Calculated properties

According to r²SCAN, B4 Fe1 Lu1 (Cmmm, #65) has an atomic volume of 9 Å³ per atom.
According to HSE06, Ba1 Be1 O4 Si1 (F-43m, #216) has a formation enthalpy of -3.0 eV per atom.
At the r²SCAN level, B4 Ba1 Ir4 (I4/m, #87) (spin polarization neglected) shows a density ρ of 12.95 g cm⁻³, an E<sub>coh</sub> per atom of 6.55 eV per atom and a N(E<sub>F</sub>) of 0.389 per eV per atom.
At the r2SCAN+U level, cubic cobaltosic oxide shows a largest atomic magnetic moment of 2.45 μ_B, a saturation magnetization of 0.00 T and an energy advantage of parallel spin alignment over the best alternative arrangement of -16.7 meV per magnetic atom. When it is measured, the ordered moment is 3.26 μB (spinel, powder, for Co, 4.2 K, neutron diffraction).
According to r²SCAN, lanthanum(III) iodide (Cmcm, #63) has an atomic volume of 41 Å³ per atom.
At the DD-r2SCANH with spin-orbit coupling level, K1 Se4 Sr2 Y1 (Cmmm, #65) shows a computed band gap E<sub>g</sub> of 3.4 eV.
According to HSEsol, Ca1 Mg3 Te4 (I-42m, #121) has a total magnetic moment per atom of 0.0 μB/atom.
At the PBE+D3 level, Au1 K1 Te1 (P6<sub>3</sub>/mmc, #194) shows a density ρ of 6.63 g cm⁻³ and a N(E<sub>F</sub>) of 0.03 per eV per atom.
At the r²SCAN level, La1 Mg2 N3 Zn1 (P6<sub>3</sub>/mmc, #194) shows a density ρ of 4.99 g cm⁻³ and an E<sub>coh</sub> per atom of 4.17 eV per atom.
At the r²SCAN level, Ba1 O6 Ra2 Te1 (C2/m, #12) shows a density ρ of 7.66 g cm⁻³, a decomposition energy (negative if stable) of -25 meV atom⁻¹ and an E<sub>coh</sub> per atom of 4.86 eV per atom.
At the r²SCAN level, TlLuMo2O8 (P-3m1) shows a formation enthalpy of -2.4 eV per atom.
At the HSE06 level, Cl6 Cs1 In1 Sr2 (R3, #146) shows a computed minimum direct band gap of 4.75 eV.
At the r²SCAN level, Ba1 Gd2 O8 Th2 (R-3m, #166) shows a computed band gap E<sub>g</sub> of 3.7 eV.
According to r2SCANh, BPS3 (R-3) has an atomic volume of 20 Å³ per atom.
According to PBE, sodium hydride (Fm-3m, #225) has an atomic volume of 14 Å³ per atom. Measurements on NaH (Fm-3m) find a volume of 14.53 Å³/atom (diffraction).
At the HSE06, on PBEsol's cells level, CsNa2Pb2Cl7 (I4/mmm) shows a volume deformation potential a<sub>V</sub> of the HSE06 gap of 2.27 eV and a pressure derivative of the HSE06 energy gap of -118.1 meV per GPa.
At the PBE level, Li3 Tm1 (Fm-3m, #225) (remark: 4f moments left out) shows a total magnetic moment per atom of 0.0 μB/atom.
According to r2SCAN+rVV10, trisodium orthovanadate (R3m, #160) has a density ρ of 3.11 g cm⁻³ and an E<sub>coh</sub> per atom of 4.77 eV per atom. In the lab, Na3VO4 (cubic) shows a density of 2.722 g/cm³.
At the r²SCAN level, Cr1 H4 Sc1 (P4/mmm, #123) (spin polarization neglected) shows a formation enthalpy of -0.3 eV per atom.
At the r2SCAN+rVV10 level, BaO<sub>2</sub>·2H<sub>2</sub>O (Cmm2, #35) shows a density ρ of 3.86 g cm⁻³, a decomposition energy (negative if stable) of 99 meV atom⁻¹ and an E<sub>coh</sub> per atom of 3.93 eV per atom.
At the r²SCAN level, F4 Sr1 Ti1 (I4<sub>1</sub>/amd, #141) shows a computed minimum direct band gap of 1.67 eV.
According to r²SCAN, magnesium fluosilicate (Fm-3m, #225) has an atomic volume of 12 Å³ per atom.
At the r²SCAN level, Bi1 Hf1 O6 Ta1 (Pc, #7) shows a total magnetic moment per atom of 0.0 μB/atom.
At the r²SCAN level, MgCu2-type BaPt<sub>2</sub> shows a density ρ of 13.74 g cm⁻³, an E<sub>coh</sub> per atom of 5.33 eV per atom and a N(E<sub>F</sub>) of 0.46 per eV per atom.